Computed values

Within HSE06, CdLi₂SiSe₄ (Pna2₁) is found to have a calculated least direct gap of 3.26 eV and a calculated band gap with spin-orbit coupling of 3.23 eV.
CaLaCe2Al3SiO12 (C2/c) was studied in r²SCAN+U, where its calculated least direct gap equals 1.88 eV.
Sr₃Ca₄O₉ (I4/mmm) was studied in HSE06, where its calculated least direct gap equals 4.47 eV and its calculated band gap with spin-orbit coupling equals 4.44 eV.
Within HSE06, germanium arsenide (R3̄) is found to have a calculated least direct gap of 1.90 eV. In the lab, GeAs (monoclinic layered, C2/m) shows a band gap of 0.8 eV (single crystal, 77 K, scanning tunnelling spectroscopy).
Within HSE06, InScCu₂Ba₃O₅Te₂ (Cmcm) is found to have a calculated least direct gap of 2.04 eV, a calculated band gap with spin-orbit coupling of 1.80 eV, a density of 6.49 g/cm³ and an energy above competing phases of -9 meV/atom.
InHg₂CuSe₄ (Cm) was studied in HSE06, where its calculated least direct gap equals 0.24 eV and its calculated band gap with spin-orbit coupling equals 0.19 eV.
Within HSE06, Zr₃Ca₂O₈ (P1̄) is found to have a calculated least direct gap of 5.67 eV, a density of 4.59 g/cm³ and an energy above competing phases of 40 meV/atom.
Within HSE06, KRbO (F4̄3m) is found to have a calculated least direct gap of 3.49 eV and a calculated band gap with spin-orbit coupling of 2.86 eV.
pyrochlore scandium disilicate was studied in HSE06, where its calculated least direct gap equals 5.76 eV.
ScLu₂Gd₂H₅O₅ (I4̄m2) was studied in HSE06, where its calculated least direct gap equals 4.45 eV, its calculated band gap with spin-orbit coupling equals 4.23 eV, its density equals 7.54 g/cm³ and its energy above competing phases equals 42 meV/atom.
ScGaSiO5 (Pnma) was studied in HSE06, where its calculated least direct gap equals 5.80 eV.
Within r²SCAN+rVV10, Sr2Mg3Se5 (R-3m) is found to have a calculated least direct gap of 2.95 eV.
CHP (R3m) was studied in HSE06, where its calculated least direct gap equals 4.12 eV.
Within HSE06, AgY₂CsSe₄ (Cmcm) is found to have a calculated least direct gap of 2.22 eV and a calculated band gap with spin-orbit coupling of 1.96 eV.
HgBi₂O₄ (C2/m) was studied in HSE06, where its calculated least direct gap equals 3.04 eV.
ilmenite potassium metaantimonate was studied in HSE06, where its calculated least direct gap equals 4.56 eV and its calculated band gap with spin-orbit coupling equals 4.38 eV.